Calculated properties

Crystal	Space group	Case	Method	Remark	Result	measured
La3YS6	P3m1	-	SCAN0	-	calculated band-gap energy 3.98 eV	-
Cs3KAu2P2	Pm	-	HSE06	-	directional harmonic mean hole mass ⟨1/m_h*⟩⁻¹ 1.226 m_0	-
CaHg2S4Zn	P3m1, trigonal	-	PET-OMAD-S (machine-learned potential)	without LO-TO splitting	ω_max(Γ) 328 cm-1	-
FLaO3Se	P-1, triclinic	uniaxially strained by -4.5% along [001], zero transverse strain	HSE06	-	calculated min. direct gap 5.796 eV	-
LaLu3O6	Pmn21, orthorhombic	biaxially strained by +1% in the (100) plane	r2SCAN	-	first-shell O bond distance (max.) 2.989 Å; relative change in the (100) interplanar spacing -0.587 %	-
Pd	Fm-3m	-0.75% biaxial strain in the (111) plane	optB86b-vdW	-	N(E) within ~0.2 eV of E_F 2.222 states/eV per atom; mean Fermi velocity ⟨v_F⟩ 2.907 10⁵ m/s; unscreened plasma energy averaged over polarisation directions 7.367 eV; ħω_p,ab 7.488 eV; ω_p ∥ c 7.119 eV; (ρλ)_avg over directions 4.133 10⁻¹⁶ Ω m²	unstrained Pd (Fm-3m): plasma energy 5.46 eV (Drude fit by eye to infrared optical constants), plasma energy 6.5 eV (crystalline, Drude range up to 0.16 eV, damping 0.16 eV, optical)
AgAlSe2	P3m1, trigonal	biaxially strained by -1.5% in the (0001) plane	PBEsol+D3(BJ)	-	calculated min. direct gap 0.825 eV	unstrained AgAlSe2 (I-42d): band gap 2.55 eV
Ba3O2P2Se6	P-3m1, trigonal	-	PBEsol	-	formation enthalpy -1.52 eV/atom	-